Calculated properties

PBE run on Nb2TaWC4 in P4/mmm, on the lattice of HfTaNb2C4 finished: calculated electronic band gap = 0.00 eV
PBEsol run on TaGe in P6_3/mmc finished: ΔEf = 0.39 eV atom⁻¹
PBEsol run on rock salt BaSe finished: bulk modulus K = 40 GPa; vs experiment: bulk modulus = 43.4 GPa
r2SCAN run on InLi in Pm-3m finished: resistivity ρ at 300 K = 12.7 uOhm cm
PBEsol run on Al2GaN2As in I-4m2 finished: second-order elastic constant C33 = 175.8 GPa, second-order elastic constant C44 = 78.87 GPa, Hill-averaged Poisson ratio = 0.314, Vickers hardness (empirical model) = 8.507 GPa, vL (polycrystal) = 6.842 km/s, transverse elastic wave velocity in the polycrystal = 3.563 km/s
r2SCAN run on VTa2N3 in P-6m2 (remark: doubtful) finished: DOS near EF (about ±0.2 eV) = 0.053 states/eV per atom
r2SCAN run on hexagonal NbB2, +2% uniaxial strain along [11-20], other dimensions held (remark: without LO-TO splitting) finished: highest-frequency Γ mode without LO–TO splitting = 783 cm⁻¹
r2SCAN run on Mo2Ta in I4/mmm finished: DOS near EF (about ±0.2 eV) = 0.403 states/eV per atom, mean Fermi velocity ⟨vF⟩ = 8.148 10⁵ m/s, directionally averaged bare plasma frequency = 6.951 eV, free-carrier plasma energy in the ab plane = 7.189 eV, intraband plasma frequency ωp (E ∥ c) = 6.449 eV, direction-averaged ρλ = 9.300 10⁻¹⁶ Ω m²
EAM (force field) run on Ag, -3% biaxial strain in the (001) plane, other dimensions held finished: elastic strain energy = 23.37 meV/atom, average in-plane normal stress (+ tensile, − compressive) = -7.902 GPa
PBE run on antifluorite Rb2Se, +2.4% biaxial strain in the (001) plane finished: effective mass of electrons = 0.32 mₑ
PBEsol run on BeCdSSe in P3m1 finished: reciprocal of the direction-averaged inverse hole effective mass = 0.352 mₑ, G_VRH = 25.32 GPa, isotropic Young's modulus in the Voigt–Reuss–Hill (VRH) scheme = 66.98 GPa, second-order elastic constant C11 = 83.97 GPa, second-order elastic constant C12 = 43.64 GPa
PBEsol run on hcp Cd in P63/mmc finished: volume = 21.1 Å^3/atom; vs experiment: volume = 21.59 Å³/atom (diffraction)